Computed values

In the lab, PbLi3 (Fm-3m) shows a volume of 18.69 Å³/atom (diffraction). r²SCAN gives PbLi3 (space group Fm-3m) a volume per atom of 18.5 Å³/atom.
r2SCAN+rVV10 gives MgCs3Br5 (space group I4/mcm) a volume per atom of 38.5 Å³/atom.
r2SCAN+U gives Np4Na3O12 (space group R-3) a volume per atom of 14.9 Å³/atom.
r²SCAN predicts that InPd2Sm2 (space group P4/mbm) has a volume per atom of 22.9 Å³/atom.
r2SCAN+U gives Cr3TlO8 (space group P-3) a volume per atom of 14.8 Å³/atom.
r²SCAN predicts that KLi4TlBi2 (space group P4/mmm) has a volume per atom of 23.8 Å³/atom.
r²SCAN predicts that SrYF5 (space group P4/mmm) has a volume per atom of 13.0 Å³/atom.
In experiments on BaLiB9O15 (R3c), the volume is 11.54 Å³/atom (diffraction). r²SCAN predicts that BaLiB9O15 (space group R3c) has a volume per atom of 11.5 Å³/atom.
r²SCAN predicts that Ti4IrBi2 (space group I4/mcm) has a volume per atom of 20.5 Å³/atom.
r²SCAN gives HfZrRh6 (space group P4/mmm) a volume per atom of 15.1 Å³/atom.
r²SCAN predicts that V2RuB2 (space group Cmmm) has a volume per atom of 9.9 Å³/atom.
r²SCAN predicts that OsTaZr (space group Imma) has a volume per atom of 18.4 Å³/atom.
r2SCAN+rVV10 predicts that NiLa4Cl5 (space group Immm) has a volume per atom of 27.3 Å³/atom.
r²SCAN predicts that Sr3Ag2Sn3 (space group Cmcm) has a volume per atom of 29.2 Å³/atom.
r2SCAN+rVV10 gives ZrHo3K3S8 (space group R-3m) a volume per atom of 26.1 Å³/atom.
r²SCAN predicts that GaSc4N2S (space group P-6m2) has a volume per atom of 15.1 Å³/atom.
r²SCAN predicts that In4Pd2NiSr (space group R-3m) has a volume per atom of 21.8 Å³/atom.
r²SCAN gives SnNi6Sc12 (space group Im-3) a volume per atom of 19.3 Å³/atom.
r²SCAN predicts that ZnRuFe2C (space group P4/mmm) has a volume per atom of 11.7 Å³/atom.
r²SCAN predicts that Ru5Cr2V (space group Fmm2) has a volume per atom of 13.3 Å³/atom.
Experimentally, BaSe (Fm-3m) has a volume of 35.94 Å³/atom (diffraction). r2SCAN+rVV10 predicts that BaSe (space group R3m) has a volume per atom of 36.0 Å³/atom.
r²SCAN predicts that Zn2TlNaF6 (space group P4/mmm) has a volume per atom of 13.2 Å³/atom.
r2SCAN+rVV10 predicts that HAsO2 (space group Pna2_1) has a volume per atom of 12.3 Å³/atom.
r²SCAN gives ZrCu2Al2 (space group I4/mmm) a volume per atom of 15.6 Å³/atom.
r2SCAN+rVV10 predicts that TaAuTe5 (space group Cmcm) has a volume per atom of 29.5 Å³/atom.
r²SCAN gives Al5La4Sr (space group P4/mmm) a volume per atom of 28.3 Å³/atom.
Experimentally, C11H17NO3 (P1) has a volume of 8.79 Å³/atom (150 K, diffraction). r2SCAN+rVV10 gives C11H17NO3 (space group P1) a volume per atom of 8.3 Å³/atom.
r2SCAN+U predicts that BaMnTeO6 (space group P312) has a volume per atom of 14.7 Å³/atom.
r2SCAN+rVV10 predicts that BiLa3Rb4S8 (space group R-3m) has a volume per atom of 29.8 Å³/atom.
r²SCAN gives Pt4Pd2Ta (space group C2/m) a volume per atom of 15.3 Å³/atom.
r²SCAN gives CmCH (space group C2/m) a volume per atom of 13.9 Å³/atom.
r²SCAN gives Sn2Ga2ZnAg7 (space group Cmmm) a volume per atom of 18.7 Å³/atom.